Calculated properties

compound; symmetry; system; functional; remark; magnetic moment [μ_B/atom]; measured
Mg3FeO4; Cmmm; -; DFT-LDA; not the ground state; 0.00; -
CoNiCl₆; P3̄1m; -; vdW-DF-cx; -; 0.12; -
NbCoNi2Al4; P4/mmm; -; HSE06 hybrid DFT; -; 0.18; -
FeCoPtNi; Pmmm; (001) plane strained biaxially by +0.5%; r2SCAN meta-GGA; -; 1.48; unstrained Fe0.25Co0.25Ni0.25Pt0.25 (alloy, Fm-3m): saturation moment per atom = 1.456 μB (50 K, isothermal magnetization curve)
Co₉CuSn₂; P3̄m1; -; DFT (PBEsol); -; 1.03; -
CsMoBr₆; R3̄m; -; MS0; -; 0.12; -
ZnFe2O4; I41/amd; -; MS-B86bl; -; 0.00; -
TiMn₂Fe₅; I4/mmm; -; DFT (PBEsol); doubtful: it relaxed to a cell whose proportions differ from the given one's by over 8%; 0.57; -
MnSn₆; Cmcm; at 1 GPa; r2SCAN meta-GGA; -; 0.52; -
Ba₂CoPO₆; Fm3̄m; AFM, alternating (001) planes; DFT-LDA; -; 0.00; -
Ta₃Mn₅Co₃Zn; P3m1; -; AM05; -; 0.07; -
L10 CoPt; P4/mmm; -; LDA (VWN); -; 1.07; net moment = 1.2 μB/atom
Mn₃FeB₃C; Pm; -; HSE06 hybrid DFT; doubtful: it relaxed to a cell whose proportions differ from the given one's by over 8%; 1.49; -
VCo₃Pd₂; C2/m; keeping the VCo₃Ni₂ lattice; N12; -; 0.06; -
NpCo₂; R3̄m; -; DFT-LDA; -; 0.00; -
TiMoS2Te2; P-6m2; -; DFT-LDA; doubtful: the smearing may have much effect on the result; 0.00; -